## FeCo4Ni4 (I4/mmm, #139)
r²SCAN results
formation energy: -0.02 eV/atom

## Ca2V2O7 (P-1, #2)
HSE06 results
formation energy: -2.86 eV/atom
experiment: formation enthalpy = -2.905 eV/atom (298 K, Kubaschewski's thermochemical tables)

## CaAgF5 (P-1)
r²SCAN results
formation energy: -2.45 eV/atom

## Sc2Re2B2C (C2/m)
r²SCAN results
formation energy: -0.60 eV/atom